Calculated properties

Measurements on Cu2NiSn (Fm-3m) find a volume of 13.26 Å³/atom (diffraction). r2SCAN0 gives L21 Cu2NiSn an average volume per atom of 13 Å³/atom. In the lab, Cu2O(SO4) (C2/m) shows a volume of 11.94 Å³/atom (diffraction). DFT-r2SCAN gives copper oxysulfate (Cu2O(SO4)) [#12] an average volume per atom of 12 Å³/atom.